Computed values

crystal & symmetry & case & measured & functional & result \\
\hline
LaYP2 & P4/mmm & - & - & DFT-PBEsol & E$_{f}$ -1.6 eV per atom \\
wolframite-type VInO$_{4}$ & P2/c, No. 13 & - & VInO4 (Cmcm): volume 13.53 Å³/atom (diffraction) & WC & volume per atom 11 A^3/atom \\
SrBaNBr & R3m, No. 160 & - & - & DSH & theoretical smallest direct gap 3.367 eV \\
AcKPH & P4/nmm, No. 129 & - & - & DFT-HSE06 & theoretical smallest direct gap 1.556 eV \\
Ga$_{2}$Al$_{3}$CoSc$_{3}$ & P$\bar{6}$2m, No. 189 & - & - & DFT-PBEsol & volume per atom 17 A^3/atom \\
HfNa$_{2}$Cl$_{2}$Br$_{4}$ & C2/m, No. 12 & - & - & DFT-HSE06 & theoretical smallest direct gap 4.506 eV \\
HfTiSn2C4 & P3m1 & -3% biaxial strain in the (11-20) plane, other dimensions held & - & PET-OMAD-S (machine-learned potential) & E$_{strained}$ − E$_{unstrained}$ 29.31 meV per atom; average in-plane normal stress (+ tensile, − compressive) -10.85 GPa \\
LuBO3 & Pmmn & - & - & PET-OMAD-S (machine-learned potential) & frequency of the lowest Γ-point optical mode (negative values denote imaginary frequencies) 58.82 cm-1 \\